cubic ordered In₀.₇₅Ga₀.₂₅P in P4̄3m, no. 215 by DFT (LDA) (remark: without LO-TO splitting) → highest Γ-point phonon frequency 334 cm-1
CuAu-ordered copper indium sulfide, +1% strain applied along the [100] axis by PET-OMAD-S (machine-learned potential) → V/N 20.8 Å^3/atom; vs measured: unstrained CuInS2 (I-42d): volume 21.22 Å³/atom (diffraction)